First-principles data

At the GGA-PBEsol level, LaGeAl3 (I4mm) shows a volume of 20 Å³ per atom. At the AM05 level, MgNbPt2 (P4/mmm) shows a volume of 16 Å³ per atom. At the GGA-PBEsol level, Ti2CAs (P63/mmc) shows a volume of 13 Å³ per atom. Experiment gives NiSe2 (Pa-3) a volume of 17.67 Å³/atom (diffraction). According to DFT-LDA, kullerudite (NiSe2) has a volume of 17 Å³ per atom. At the HSE level, PbGe5C2 (Pmm2) shows a volume of 19 Å³ per atom. At the rev-vdW-DF2 level, ScWN3 (Pm) shows a volume of 14 Å³ per atom. At the MACE-MPA-0 (machine-learned potential) level, LaZnPO (R-3m) (-3% uniaxial strain parallel to [11-20]) shows a volume of 18 Å³ per atom. According to r²SCAN, Rh7Ga (Fm-3m) (+1.6% uniaxial strain parallel to [001]) has a volume of 14 Å³ per atom. According to DFT-LDA, KLiCdS2 (P2/c) has a volume of 24 Å³ per atom. When CaMg2Sb2 (P-3m1) at ambient pressure is measured, the volume is 28.51 Å³/atom (diffraction). At the DFT-LDA level, CaMg2Sb2 (P-3m1) (2 GPa) shows a volume of 26 Å³ per atom. According to SCAN+rVV10, Pd5Ge (R32) has a volume of 15 Å³ per atom. When CaMgSi (Pnma) is measured, the volume is 22.68 Å³/atom (100 K, diffraction). According to vdW-DF3-opt1, CaMgSi (P4/nmm) has a volume of 23 Å³ per atom. According to GGA-PBEsol, Au3Si (P63/mmc) has a volume of 17 Å³ per atom. According to PET-OMAD-S (machine-learned potential), Cs3TaO2S2 (Imm2) (remark: doubtful: it relaxed to a cell whose proportions differ from the given one's by over 8%) has a volume of 36 Å³ per atom. At the PET-OMat-S (machine-learned potential) level, AgMnInS3 (P1) shows a volume of 24 Å³ per atom. According to PET-OMat-S+D3(BJ) (machine-learned potential), Sb2Se2BrCl (Cm) has a volume of 29 Å³ per atom. According to r2SCAN+D3(BJ), pyrochlore Lu2V2O7 (Fd-3m) (-1.2% uniaxial strain parallel to [110]) has a volume of 11 Å³ per atom. As measured, SnO (P4/nmm) at ambient pressure has a volume of 18.13 Å³/atom (296 K, diffraction). At the DFT-LDA level, SnO (Pca21) (6 GPa) shows a volume of 15 Å³ per atom. At the GGA-PBEsol level, Fe5Ga (C2/m) (+2.4% uniaxial strain along [010]) shows a volume of 11 Å³ per atom. According to DFT-LDA, MgTaZn2 (Fm-3m) has a volume of 15 Å³ per atom. At the r²SCAN level, CsRbLi2Hg2Te4 (Cmm2) shows a volume of 36 Å³ per atom. According to GGA-PBEsol, RbKSeS (P3m1) has a volume of 33 Å³ per atom. At the r²SCAN level, ScV3Ru4 (P4/mmm) shows a volume of 14 Å³ per atom. According to r2SCAN+SOC, Mg3TaNb2N6 (C2/m) has a volume of 10 Å³ per atom.